compound & symmetry & system & theory & remark & result \\
\hline
MgZnSiO4 & Pnma & ion: Mn2+, site: Zn & a hybrid's calculation of manganese's light (HSE06 ΔSCF on r2SCAN+U's structure, scaled to measurement) & - & emission energy E$_{em}$ of Mn²⁺ 1.69 eV \\
BaCuN & P4$_{2}$/mmc, No. 131 & - & r2SCAN+rVV10 & - & theoretical E$_{gap}$ 0.00 eV \\
Ag$_{2}$GeTeS$_{2}$ & Imm2, No. 44 & (011) surface plane & r2SCAN+rVV10 & may be polar & surface energy γ 0.57 J m-2 \\
AgScHfSe4 & P4122 & - & HSE06 & - & E$_{f}$ -1.41 eV per atom \\
CsTh$_{2}$TeSe$_{2}$ & P$\bar{3}$m1, No. 164 & (0001) surface plane & r2SCAN & - & surface energy γ 0.34 J m-2 \\
CsRb$_{3}$InHf$_{2}$ZrSbO$_{12}$ & P3m1, No. 156 & - & r2SCAN & - & E$_{f}$ -2.58 eV per atom \\
La3WO7 & P21/m & neutral O vacancy & r2SCAN+U & - & change in net magnetic moment per vacancy 2 μ_B \\
Ba$_{2}$Bi$_{2}$O$_{5}$ & P$\bar{3}$, No. 147 & - & r2SCAN & - & D$_{calc}$ 4.80 g/cc; E$_{hull}$ (compound itself excluded from the hull) 73 meV/atom; cohesive energy per atom 4.56 eV per atom \\
Ru2VGe & Fm-3m & - & r2SCAN+rVV10 & - & maximum on-site magnetic moment 1.03 μ_B; volume magnetization μ$_{0M}$ 0.22 T; unsigned degree of spin polarisation at E$_{F}$ 98 %; magnetic energy difference ΔE = E$_{other}$ − E$_{FM}$ (lowest-energy other order) 4 meV per magnetic atom \\
Ba$_{3}$MnO$_{5}$ & I4/mcm, No. 140 & (101) surface plane & r2SCAN & on (101), next to Ba and O & r²SCAN barrier height ΔE‡ for dissociating adsorbed H$_{2}$ 0.10 eV; E$_{TS}$ for H$_{2}$ dissociation in r2SCAN -0.05 eV; r2SCAN dissociative adsorption energy of H$_{2}$ (adjacent fragments) -1.19 eV \\
HgSn$_{15}$S$_{16}$ & Cmc2$_{1}$, No. 36 & hydrogen at an interstitial site & r2SCAN+rVV10, against HSE06's band edges & - & donor level below the CBM 0.93 eV; acceptor ionization energy 0.36 eV; deepest defect energy level (above the VBM or below the CBM, whichever is closer) 0.36 eV; formation energy of H_i⁺ at the VBM 0.63 eV \\
Li3TlGa2O6 & P-31m & - & r2SCAN+rVV10 & - & net spin moment 0.00 μ_B/atom \\